Simulation summary

CaLaNi2 (Amm2)
functional: r2SCAN
width of the hyperbolic range of photon energy: 0.00 eV
chroma C*: 0.0
lightness L*: 78
redness a*: 0.00
yellowness b*: 0.0
least plasma energy over polarisations: 2.85 eV

Sc3InS6 (R3)
functional: r²SCAN+rVV10
density: 3.45 g/cm³
energy above competing phases: 40 meV/atom
cohesive energy: 5.17 eV/atom

spinel CuRh2S4
functional: linear response in r²SCAN
electron-phonon coupling λ: 0.63

Zr6ON2 (Pnnm)
functional: r2SCAN
shear modulus: 93 GPa
Young's modulus: 235 GPa

YBiTe (Pnma)
functional: HSE06
calculated band gap: 0.54 eV

rutile manganous fluoride (P4_2/mnm)
functional: r2SCAN
density: 3.95 g/cm³
energy above competing phases: -158 meV/atom
cohesive energy: 4.55 eV/atom
measured: density = 3.98 g/cm³ (given as specific gravity), cohesive energy = 294 kcal/mol (total bonding energy per mole of formula units)

Zr3CuC (Cmcm)
functional: PBEsol
phonon-limited resistivity at 300 K along the best direction: 37.56 μΩ cm
ratio of the highest to the lowest resistivity by direction: 1.15
phonon-limited resistivity at 77 K by Ziman's formula: 5.74 μΩ cm
rise of the phonon-limited resistivity with temperature at 300 K: 0.379 % per K
Drude lifetime of the electrons at 300 K: 14.0 fs
plasma energy in PBEsol: 2.97 eV

Fe3Co4Ga(11-23) surface (R-3m)
functional: r2SCAN
work function: 4.41 eV

chalcopyrite zinc germanium diphosphide
functional: HSE06
least vertical distance from the electrons' band to the next, near its edge, in HSE06, up to 5 eV: 0.00 eV

BaTi4Se8 (R-3m)
functional: r²SCAN+rVV10
plasma frequency along a: 2.11 eV
plasma frequency along b: 2.11 eV
plasma frequency along c: 0.36 eV
highest plasma frequency of any direction: 2.11 eV

chalcopyrite silver thioaluminate (I-42d)
functional: r²SCAN+rVV10
lattice thermal conductivity in its best direction at 300 K by the Boltzmann equation in r2SCAN: 1.13 W/(m K)

La2Cu7Ga3 (P2/m), (100) surface
functional: r2SCAN
work function: 3.79 eV

AgGa2AsTe2 (I-4m2)
functional: r²SCAN+rVV10
formation energy: -0.31 eV/atom

Ba3Sc2O5Br2 (I4/mmm)
functional: HSE06, with r²SCAN's spin-orbit correction
calculated band gap in the photodiode: 5.24 eV

Nb3S2 (I4/mmm)
functional: r2SCAN
spread of the superconducting gap over the Fermi surface in r2SCAN, with any correction for spin-orbit coupling: 116 %
London penetration depth without defects in r2SCAN, with any correction for spin-orbit coupling: 58 nm
coherence length without defects in r2SCAN, with any correction for spin-orbit coupling: 317 nm
product of λ and the phonons' mean square energy in r2SCAN, with any correction for spin-orbit coupling: 263 meV²
logarithmic mean energy of the phonons that couple in r2SCAN, with any correction for spin-orbit coupling: 19.6 meV

Zn3MnS4 (P3m1)
functional: r²SCAN, with HSE06's ε∞
static dielectric constant: 8.1

ThGeS (I4/mmm)
functional: r2SCAN
volume: 22.5 Å³/atom
measured: volume = 22.18 Å³/atom (diffraction)

LuScO2 (R-3m)
functional: r2SCAN
mean absorption of a small sphere in water from 400 to 700 nm: 37.1 μm² per μm³

CaLaSn2(110) surface (Amm2)
functional: r2SCAN
work function: 3.51 eV

Lu2ZnS4 (Pnma), (121) surface
functional: r2SCAN
surface energy: 0.75 J/m2

LaSc3Se6 (P2_1/m)
functional: r2SCAN
lattice thermal conductivity in its best direction at 300 K by the Boltzmann equation in r2SCAN: 2.99 W/(m K)
mean lattice thermal conductivity with one isotope of each element at 300 K by the Boltzmann equation in r2SCAN: 2.06 W/(m K)
share of the heat-carrying phonons' scattering that is by four-phonon collisions at 300 K by the Boltzmann equation in r2SCAN: 6.6 %
free path beyond which half of the heat is carried at 300 K by the Boltzmann equation in r2SCAN: 13.9 nm
lattice thermal conductivity along a at 300 K by the Boltzmann equation in r2SCAN: 1.24 W/(m K)
lattice thermal conductivity along b at 300 K by the Boltzmann equation in r2SCAN: 2.99 W/(m K)

CaCu6Ge2(113) surface (P4/mmm)
functional: r2SCAN
surface energy: 1.24 J/m2

ZnCr3(SO4)6 (R3)
functional: HSE06
volume: 12.6 Å³/atom

Pt4Cu5Al (P-1)
functional: r2SCAN
net magnetic moment: 0.00 μB/atom

RbNaSnTe5 (I4/mcm)
functional: HSE06
calculated least direct gap: 0.95 eV

DyMn2Si2 (I4/mmm)
functional: r2SCAN
remark: 4f moments left out
net magnetic moment: 0.00 μB/atom
measured: saturation moment per atom = 1.31 μB (ThCr2Si2 type, powder, 4.2 K, at 20 kOe, Faraday method)

CdGa2S4 (cadmium gallium sulfide) (I-4), temperature: 300
functional: Boltzmann equation in PET-MAD, on a structure that the potential relaxed and DFT didn't
mean lattice thermal conductivity at 300 K by the Boltzmann equation in a learned potential: 7.42 W/(m K)
lattice thermal conductivity in its best direction at 300 K by the Boltzmann equation in a learned potential: 7.49 W/(m K)
lattice thermal conductivity in its worst direction at 300 K by the Boltzmann equation in a learned potential: 7.27 W/(m K)
ratio of the best direction's lattice thermal conductivity to the worst's at 300 K by the Boltzmann equation in a learned potential: 1.03
mean lattice thermal conductivity with one isotope of each element at 300 K by the Boltzmann equation in a learned potential: 7.62 W/(m K)
mean width of the phonons, as a share of their frequency, at 300 K by the Boltzmann equation in a learned potential: 1.09 %

Ba6Bi3O (Cmc2_1), wavelength: 633, thickness: 10
functional: PBEsol, from the optical spectrum
plasma energy of the free electrons: 1.17 eV

V2O3 (divanadium trioxide) (Ibca)
functional: r²SCAN+U with independent particles and r²SCAN+U's gap, at long wavelengths
long-wave birefringence by independent particles: 0.056
long-wave refractive index by independent particles: 2.47

scheelite strontium tungsten oxide
functional: HSE06 with spin-orbit coupling where it matters, at 300 K
density-of-states mass of the holes in HSE06: 3.76 mₑ
density-of-states mass of the electrons in HSE06: 3.68 mₑ

Bi2ZnF8 (C2/m)
functional: HSE06
volume: 14.8 Å³/atom

Ga3Te(10-14) surface (R-3m)
functional: r²SCAN+rVV10
work function: 4.34 eV